Computed values

Experiment gives CuCr2S4 (Fd-3m) a volume of 16.88 Å³/atom (diffraction). SevenNet-0 (machine-learned potential) predicts that cuprokalininite (copper thiochromite) has an average volume per atom of 17.1 Å³ per atom.

DFT (PBEsol) gives high quartz (silicon dioxide) (+3% axial strain in the [0001] direction) (remark: doubtful) a directionally averaged hole effective mass (harmonic mean) of 2.232 mₑ.

DFT (r2SCAN) predicts that AgAu2Sn in Pmm2 (+2.4% uniaxial strain along [010]) (remark: doubtful: the k-mesh, or the interpolation on it, may be too coarse) has an E(ε) − E(0) of 2.127 meV atom⁻¹ and an axial stress under uniaxial loading (tensile positive) of 0.978 GPa.

WC gives tetragonal ordered AgCuSe0.5Te0.5 in P4mm an average volume per atom of 18.2 Å³ per atom.

optB88-vdW gives rhombohedral LuAgPF in R3m (remark: doubtful: it includes the strain energy of another functional's geometry) a formation energy per atom of -1.62 eV/atom.

PBE+D3(BJ) gives Pb2CaI6 in P3m1 (+1.5% biaxial strain in the (0001) plane, other dimensions held) an average nearest-neighbor distance ⟨d_NN⟩ of 3.214 Å, a distance from iodine to the closest atom in its first coordination shell of 3.152 Å and a distance from iodine to the furthest atom in its first coordination sphere of 3.245 Å.

PBE+U predicts that Gd2Ga3Ge4 in Cmce has an average volume per atom of 20.5 Å³ per atom.

DFT-LDA gives orthorhombic Ni3Zn3GaSb in Amm2 an electronic density of states near the Fermi level (within about 0.2 eV) of 0.407 states/eV per atom.

DFT (PBE) gives rhombohedral ordered In0.5Al0.5Sb in R3m (under 0.5 GPa) (remark: without LO-TO splitting) a highest phonon wavenumber at q = 0 (without LO–TO splitting) of 302 cm-1.

Experimentally, NiHf2 (I4/mcm) has a volume of 17.95 Å³/atom (diffraction). MACE-MPA-0 (machine-learned potential) predicts that cubic NiHf2 in Fm-3m has an average volume per atom of 19.9 Å³ per atom.

SevenNet-l3i5 (machine-learned potential) predicts that rhombohedral CuNbO3 in R-3c (-1% axial strain in the [11-20] direction) has an E(ε) − E(0) of 0.463 meV atom⁻¹ and an axial stress under uniaxial loading (tensile positive) of -1.276 GPa.

HSE06@PBE predicts that SnGeSeTe in Pmn21 has a computed VBM–CBM gap of 0.57 eV.

DFT (PBE) predicts that delafossite AuAlO2 in R-3m has a length of lattice vector a of 2.868 Å, a unit-cell parameter c of 19.05 Å, a ρ_calc of 9.395 g/cc and an average nearest-neighbor distance ⟨d_NN⟩ of 2.129 Å.

DFT (PBE) gives orthorhombic Mn2SbBi in Amm2 a magnetic moment per atom of 0.01 μ_B/atom.

Experimentally, RbMnF3 (Pm-3m) has a bulk modulus of 67.5 GPa (perovskite, 300 K, adiabatic, ultrasonic pulse). DFT (r2SCAN) predicts that perovskite RbMnF3 in Pm-3m has a K_0 of 72 GPa.

DFT (PBEsol) gives hübnerite (manganese(II) tungstate) (AFM, alternating (100) planes) a magnetic moment per atom of 0.00 μ_B/atom.

PET-OMat-S (machine-learned potential) gives tetragonal Ta5Ti2Ru7 in P4/mmm ((001) biaxial strain, ε = +1.5%) an E(ε) − E(0) of 5.433 meV atom⁻¹ and a mean biaxial stress (tension positive) of 3.416 GPa.

hybrid DFT (HSE06) predicts that tetragonal ordered Sn0.5Ge0.5C7 in P-4m2 ((001) biaxial strain, ε = -0.5%) has a computed min. direct gap of 2.854 eV.

DFT-LDA gives trigonal TiSi3O8 in P3m1 (+2.4% uniaxial deformation along [1-100], cell otherwise fixed) a computed min. direct gap of 4.238 eV.

DFT-LDA gives rhombohedral YSc2In2N5 in R3m ((0001) plane strained biaxially by +2.4%, remaining dimensions unchanged) a computed min. direct gap of 1.149 eV.

HSE03 gives trigonal ordered In0.75Ga0.25Te0.5Se0.5 in P3m1 (-0.5% axial strain in the [1-100] direction) a computed min. direct gap of 0.701 eV.

DFT (PBEsol) gives cubic SrTaO3 (remark: without LO-TO splitting) a highest phonon wavenumber at q = 0 (without LO–TO splitting) of 647 cm-1.

DFT (r2SCAN) gives cubic MgPt in P213 an average volume per atom of 16.0 Å³ per atom.

MACE-MPA-0 (machine-learned potential) predicts that trigonal CrCoSeTe in P3m1 (remark: without LO-TO splitting) has a highest phonon wavenumber at q = 0 (without LO–TO splitting) of 178 cm-1.

PBE0 gives rhombohedral ordered Mg1.5Cd0.5Sn0.5Si0.5O4 in R3m a computed min. direct gap of 4.347 eV.

rev-vdW-DF2 predicts that tetragonal MgGeO2 in P4/nmm has a formation energy per atom of -1.86 eV/atom.

DFT (r2SCAN) gives monoclinic La4PdNiO8 in C2/m (remark: not the ground state; doubtful: it includes the strain energy of another functional's geometry) a formation energy per atom of -2.78 eV/atom.

DFT (PBE) predicts that tetragonal Ta2CrCo5B2 in P4/mbm has a magnetic moment per atom of 0.44 μ_B/atom.

DFT (PBE) gives orthorhombic Cu2CoAg in Pmmm an average volume per atom of 13.3 Å³ per atom.

DFT-LDA gives a sheet of InSe (-0.75% biaxial strain in its plane) an average electron effective mass of 0.17 mₑ.

vdW-DF-cx gives monoclinic B2NP in C2/m a computed VBM–CBM gap of 0.69 eV.

MACE-MPA-0 (machine-learned potential) predicts that SnSi2CGe2 in Imm2 (remark: doubtful: it relaxed to a cell whose proportions differ from the given one's by over 8%) has a formation energy per atom of 0.28 eV/atom.